Computed values

BaZrGe2 in #31, -2% uniaxial strain along [010] by DFT (PBEsol) -> mean atomic volume 24.0 Å³/atom
Nb3VO8 in P2/m, -3% biaxial strain in the (001) plane by DFT (PBE) -> longest V bond length in the first coordination shell 1.993 Å, (001) out-of-plane strain 3.413 %
4H-zinc(II) sulfide, started as P63mc (form 2) by PET-MAD-S 1.6 (machine-learned potential) -> energy relative to the P63mc (form 1) phase 1.00 meV per atom
SnMoS4 in #74, at 1.5 GPa by DFT (PBEsol) -> cell length a 6.509 Å, unit-cell edge length b 7.388 Å, c-axis length 10.45 Å, density ρ 4.533 g/cc, mean nearest-neighbour (NN) spacing 2.422 Å, shortest center-to-vertex distance in the Mo coordination polyhedron 2.374 Å
delafossite ScAgO2 in #166 by DFT (PBEsol) -> density ρ 5.652 g/cc, mean nearest-neighbour (NN) spacing 2.064 Å, cell length a 3.196 Å, c-axis length 18.42 Å, average distance from the Sc site to its 6 nearest neighbors 2.108 Å; vs lab value: a = 3.211, c = 18.538 Å (3-layer polytype, powder)
rutile tin(IV) oxide by HSE06@PBE -> calculated energy gap 2.34 eV; vs lab value: band gap = 3.6 eV (bulk)
SrCaSn2O6 in #121 by DFT-LDA -> lowest Γ-point phonon frequency excluding acoustic modes (imaginary reported as negative) -145.8 cm⁻¹
GaBNP in #156 by rev-vdW-DF2 -> N(E) within ~0.2 eV of E_F 0.152 states/eV per atom, average v_F 11.93 10⁵ m/s
SbBN2 in Pmmn by DFT-LDA -> N(E) within ~0.2 eV of E_F 0.258 states/eV per atom
graphite (carbon) in #194, +2.25% shear strain between [1-100] and [11-20] by vdW-DF-cx -> lowest Γ-point phonon frequency excluding acoustic modes (imaginary reported as negative) 55.44 cm⁻¹
InTeCl (indium telluride chloride) in #186 by DFT-LDA -> calculated energy gap 0.50 eV
CrNbN2 in #227 by PET-OMat-S (machine-learned potential) -> B_0 300 GPa